Calculated properties

1. monoclinic ZrMo₂O₈ [C2/m, no. 12], scandium dopant on a zirconium site, on 1 of 4 sublattice sites: MS1 (remark: doubtful: it includes the strain energy of another functional's geometry) substitution energy 2.24 eV
2. monoclinic CuBSSe [Cc, no. 9], (010) surface, 14.4 Å slab: HSE surface energy 0.29 J/m2
3. Ti2Rh [I4/mmm]: rev-vdW-DF2 density of states within about 0.4 eV of the Fermi level 0.642 states/eV per atom
4. Sr6Sn2O [P21/c], neutral Sr-on-Sn antisite, 36-atom cell: GGA-PBEsol (remark: doubtful: the moment doesn't fit the electron count, so bands are partly filled on this k-mesh) net spin moment of the cell 2.984 μB, largest spin moment on one atom 0.414 μB
5. rhombohedral Ca₃LaNi₈ [R3m, no. 160], neutral nickel vacancy (site 1 of 4), 36 atoms per supercell: r²SCAN density of states within about 0.4 eV of the Fermi level 0.752 states/eV per atom
6. tetragonal Sc₄Ge₂O [I4/mmm, no. 139], bismuth dopant on a germanium site, on 1 of 10 sublattice sites: PET-OMAD-S (machine-learned potential) substitution energy 0.61 eV
7. zeta-Nb₂O₅, yttrium dopant on a niobium site, on 1 of 8 sublattice sites: HSE calculated gap between filled and empty levels 0.480 eV, net spin moment of the cell 2 μB, largest spin moment on one atom 0.687 μB
8. monoclinic W₄MoS₆Te₄ [Cm, no. 8]: MS0 (remark: doubtful: it includes the strain energy of another functional's geometry) formation energy -0.49 eV/atom
9. MnFeGe [Cmcm]: r²SCAN (remark: doubtful: this method may have relaxed the cell to another structure than the given one) density of states within about 0.4 eV of the Fermi level 0.484 states/eV per atom, spin polarisation near the Fermi level -10.91 %, largest spin moment on one atom 3.484 μB
10. orthorhombic NbMoW₂ [Imm2, no. 44]: HSE formation energy -0.06 eV/atom
11. hexagonal Ba₃Sr₃Ca [P6₃/m, no. 176], (0001) surface, 10.3 Å slab: GGA-PBEsol work function 2.52 eV
12. rhombohedral LaFeO₃: WC density of states within about 0.4 eV of the Fermi level 0.534 states/eV per atom, spin polarisation near the Fermi level -50.33 %, largest spin moment on one atom 3.283 μB [experimental value: LaFeO3 (orthorhombic perovskite, Pnma): ordered moment 4.6 μB (for Fe)]
13. InGa3Se3S [Pm], sheet, 2 layers: HSE06+D3 calculated smallest direct gap 2.461 eV
14. rhombohedral Ni₂AuSn₄ [R-3m, no. 166]: DFT-LDA density of states within about 0.4 eV of the Fermi level 0.386 states/eV per atom
15. monoclinic BiS₂ [C2/m, no. 12], lead dopant on a bismuth site (site 1 of 2), on 1 of 12 sublattice sites: DFT-LDA (remark: doubtful: it includes the strain energy of another functional's geometry) substitution energy 0.33 eV
16. Pt3Zn2 [R-3m]: GGA-PBEsol bulk modulus 216 GPa
17. BaZnCl4 [Pbcn], (001) surface, 6.8 Å film: HSE12 ionization potential 9.09 eV
18. PdAu2In [I-4m2]: r²SCAN lattice constant a 4.142 Å, lattice constant c 8.145 Å
19. trigonal Mo₂Zn₉Al₃ [P-3m1, no. 164], neutral molybdenum vacancy, 42-atom cell, chemical potentials of the pure elements: r²SCAN formation energy 2.96 eV
20. MnCo2Zn [Fm-3m]: GGA-PBEsol lattice constant a 5.601 Å, density 9.003 g/cm³, mean distance to the nearest neighbour 2.425 Å, mean distance from Zn to its 8 nearest neighbours 2.425 Å
21. hexagonal Sc₅Si₃ [P6₃/mcm, no. 193], rhodium dopant on a scandium site (8-fold site), on 1 of 20 sublattice sites: DFT-LDA density of states within about 0.4 eV of the Fermi level 0.708 states/eV per atom
22. trigonal TaPt₃Se₈ [P-3m1, no. 164], phosphorus dopant on a selenium site (site 2 of 4), on 1 of 24 sublattice sites: r²SCAN (remark: doubtful: it includes the strain energy of another functional's geometry) substitution energy 0.82 eV
23. rhombohedral Ca₂LaNbO₆ [R3, no. 146], phosphorus dopant on an oxygen site (next to 2 Ca, 1 La and 1 Nb), on 1 of 18 sublattice sites: rev-vdW-DF2 (remark: doubtful: it includes the strain energy of another functional's geometry) substitution energy 6.57 eV
24. tetragonal SrMgZnGe₂ [I-4m2, no. 119], (100) surface, 4.4 Å slab: HSE calculated band gap 0.00 eV